According to SevenNet-0 (machine-learned potential), orthorhombic PtGe ((001) biaxial strain, ε = -0.5%) has a volume of 17 Å3/atom. Experimentally, unstrained PtGe (Pnma) has a volume of 16.08 Å³/atom (diffraction).

At the rigid-ion Morse (force field) level, MgZn6O7 (space group Imm2) (+2% biaxial strain in the (001) plane) shows a volume of 12 Å3/atom.

According to DFT-PBEsol, Zn5MgO6 (space group P3m1) ((0001) biaxial strain, ε = +1%) has a volume of 12 Å3/atom.

According to SevenNet-l3i5 (machine-learned potential), CoPd3Ni2 (space group C2/m) (-3% uniaxial strain along [001]) has a volume of 13 Å3/atom.

At the DFT-PBEsol level, LaLiTe2O8 (space group I-4) shows a volume of 13 Å3/atom.

At the DFT-PBEsol level, ZrTiCN (space group R3m) shows a volume of 11 Å3/atom.

At the MACE-MPA-0 (machine-learned potential) level, Bi2Na2O3Se (space group Imm2) shows a volume of 22 Å3/atom.

According to MACE-MPA-0 (machine-learned potential), NbW3 (space group Cmmm) (+3% biaxial strain in the (001) plane) has a volume of 17 Å3/atom.

At the GFN1-xTB (tight binding) level, GeSi2 (space group P3m1) shows a volume of 23 Å3/atom.

At the SevenNet-l3i5 (machine-learned potential) level, Zn2SiO4 (space group Pbam) shows a volume of 10 Å3/atom. Experiment gives Zn2SiO4 (R-3) a volume of 12.42 Å³/atom (diffraction).

At the SevenNet-0 (machine-learned potential) level, In2Al2NAs3 (space group Pm) (+1.2% uniaxial strain along [100]) shows a volume of 22 Å3/atom.

According to PET-OMAD-S (machine-learned potential), Tl2SiF6 (space group Fm-3m) has a volume of 17 Å3/atom.

At the PET-MAD-S 1.6 (machine-learned potential) level, Cd2ZnTe3 (space group Cm) shows a volume of 33 Å3/atom.

At the DFT-r2SCAN level, wurtzite CdTe (space group P63mc) shows a volume of 35 Å3/atom. As measured, CdTe (F-43m) has a volume of 34.01 Å³/atom (diffraction).

At the PET-OMat-S (machine-learned potential) level, HfO2 (space group P42/nmc) (-1% uniaxial strain along [001]) shows a volume of 11 Å3/atom. In the lab, unstrained HfO2 (P21/c) shows a volume of 11.53 Å³/atom (diffraction).

According to PET-OMat-S (machine-learned potential), LiNa2ClBr2 (space group P3m1) ((0001) biaxial strain, ε = -1%) has a volume of 24 Å3/atom.